Simulation summary

At the r2SCAN+SOC level, AgInSb in I4mm shows a ΔE$_f$ of 0.15 eV atom⁻¹. According to r²SCAN, Pb$_2$Zr$_3$O$_8$ in C2/m (+1.5% biaxial strain in the (010) plane) has an energy relative to the unstrained structure of 2.382 meV/atom and a direction-averaged in-plane stress σ$_{ip}$ (positive for tension) of 1.808 GPa. At the PET-OMat-S (machine-learned potential) level, FeMn$_2$Te$_4$ in C2/m shows a wavenumber of the lowest-lying optical phonon at the Brillouin zone centre (negative if imaginary) of 58.99 cm-1. At the GGA-PBEsol level, La$_3$Co$_2$Sn$_7$ in Cmmm shows a DOS within ~0.4 eV of E$_F$ of 0.624 states/eV per atom. According to PET-OMAD-S (machine-learned potential), Sr$_4$GeSeI$_2$ in P2/m has a ΔE$_f$ of -1.44 eV atom⁻¹. According to r²SCAN, Mg4Sc2N in I4/mmm has a volume of 20.8 Å³/atom. At the mBJ level, In$_2$AlP$_3$ in Imm2 (on the lattice of In2AlAs3) shows a hole effective mass m$_h$* harmonically averaged over directions of 0.292 m₀. According to GGA-PBEsol, B$_5$P$_2$AsSb$_2$ in P1 (P1 order with 56% unlike pairs) has a hole effective mass m$_h$* harmonically averaged over directions of 0.276 m₀, an isotropic shear modulus μ (Hill approximation) of 119.1 GPa, an aggregate Young's modulus Y (VRH) of 275.9 GPa, a highest Γ-point phonon frequency of the simulation cell of 770.7 cm-1, a relative energy vs. C2 ordering of 7.100 meV/atom and a polycrystalline Poisson's ratio ν (Hill average) of 0.158. According to CHGNet 0.3.0 (machine-learned potential), Cu2CoAlO4 in P-3m1 (remark: without LO-TO splitting) has a top zone-centre optical mode of 659 cm-1. At the r²SCAN level, Pd$_2$Cu$_2$Ag$_3$ in Cm (+2% biaxial strain in the (010) plane) shows a lattice parameter a of 9.072 Å, a lattice constant b of 3.701 Å, a lattice parameter c of 6.350 Å, a ρ of 10.44 g/cc, an average nearest-neighbor distance ⟨d$_{NN}$⟩ of 2.697 Å and a d$_{min}$(Cu–first shell) of 2.652 Å. According to SOGGA11, Sr$_2$LaMn$_2$O$_7$ in I4mm (spins ferromagnetic) has a DOS within ~0.4 eV of E$_F$ of 0.167 states/eV per atom, a degree of spin polarisation around E$_F$ of 24.40 % and a max. atomic spin moment m$_s$ of 3.104 μB. In the lab, Sr2LaMn2O7 (bilayer Ruddlesden-Popper, tetragonal, type-A AFM, I4/mmm) shows an ordered moment of 2.63 μB (for Mn, 20 K, single crystal neutron diffraction). At the optB88-vdW level, VCu$_6$In in P4/mmm (remark: not the ground state) shows a DOS within ~0.2 eV of E$_F$ of 0.534 states/eV per atom, a degree of spin polarisation around E$_F$ of 3.46 % and a max. atomic spin moment m$_s$ of 1.598 μB. According to GGA-PBEsol, barium rhodate (BaRhO$_3$) in P6$_3$/mmc has a reflectance at 589 nm of 20.65 %, a n(589 nm) of 2.653, an absorption index k at 589 nm of 0.173 and a n(193 nm) of 1.673. At the GFN1-xTB (tight binding) level, In4AlP4Sb in Imm2 (at 1 GPa) shows a volume of 26.1 Å³/atom. According to GGA-PBEsol, ordered LaP$_{0.8}$As$_{0.2}$ in Immm has a ΔE$_f$ of -1.55 eV atom⁻¹. According to r2SCAN+SOC, La$_3$Al$_4$Ge$_2$ in C2/m has a volume of 24.3 Å³/atom. At the DFT-LDA level, iron disilicide (FeSi$_2$) in P6/mmm shows a DOS within ~0.2 eV of E$_F$ of 0.539 states/eV per atom, an average Fermi velocity of 5.215 10⁵ m/s, a degree of spin polarisation around E$_F$ of -27.05 %, a max. atomic spin moment m$_s$ of 2.360 μB and an energy difference ΔE with respect to the Cmce phase of 757.2 meV/atom. According to optB88-vdW, LuNiPb in P6$_3$mc has a DOS within ~0.2 eV of E$_F$ of 0.775 states/eV per atom. At the r2SCAN50 level, Hf$_3$PtS$_2$Se$_6$ in P2/m (+1% uniaxial strain along [010]) shows a calculated band gap of 3.10 eV. According to GGA-PBEsol, Hf$_4$Fe$_4$Co$_2$Rh$_2$AlIn$_3$ in Fmm2 has a volume of 14.7 Å³/atom. According to PBEsol+DMFT, Mo$_6$NiGa in Pm-3 has a largest lasting magnetic moment of any d shell in the paramagnetic regime of 0.101 μB, a largest unscreened (instantaneous) d-shell local moment of 1.762 μB and a quasiparticle mass enhancement of 1.179. According to rev-vdW-DF2, TaSn$_3$S$_8$ in P-3m1 (-0.5% biaxial strain in the (0001) plane) has a DOS within ~0.4 eV of E$_F$ of 0.192 states/eV per atom, an energy relative to the unstrained structure of 0.576 meV/atom and a direction-averaged in-plane stress σ$_{ip}$ (positive for tension) of -0.802 GPa. According to HSE06+D3, C$_{10}$H$_6$Cl$_2$N$_2$O$_4$ in P-1 has a calculated band gap of 2.37 eV. According to GGA-PBEsol, BaRuPtO$_6$ in P-31c has a volume of 14.8 Å³/atom.